Computed values

When ScAu (Pm-3m) is calculated with SCAN, the bulk modulus is 128 GPa.
We ran PET-OMAD-S (machine-learned potential) on Zn2SeTe (P-4m2) and found that its bulk modulus is 55 GPa.
When Sc4Ag3Rh (Im-3m) is calculated with PET-OMAD-S (machine-learned potential), the bulk modulus is 99 GPa.
We ran PET-OMAD-S (machine-learned potential) on BaAlSiH (Cm) and found that its bulk modulus is 49 GPa.
We ran PET-OMat-S (machine-learned potential) on TaGa3 (I4/mmm) (on the lattice of TaAl3) and found that its bulk modulus is 126 GPa.
We ran MACE-MPA-0 (machine-learned potential) on PdNiSi4 (P4/mmm) and found that its bulk modulus is 139 GPa.
We ran GGA-PBEsol on epsilon-hafnium dihydride (I4/mmm) and found that its bulk modulus is 157 GPa.
When WZ indium phosphide is calculated with GGA-PBEsol, the bulk modulus is 67 GPa. As measured, InP (F-43m) has a bulk modulus of 71.1 GPa.
When AuCuSn2 (P-3m1) is calculated with GGA-PBEsol, the bulk modulus is 93 GPa.
When Mo3Cu (Pm-3m) is calculated with GGA-PBEsol, the bulk modulus is 251 GPa.
We ran GGA-PBEsol on RbYS2 (R-3m) and found that its bulk modulus is 47 GPa.
We ran GGA-PBEsol on TaRuAl2 (I-4m2) and found that its bulk modulus is 189 GPa.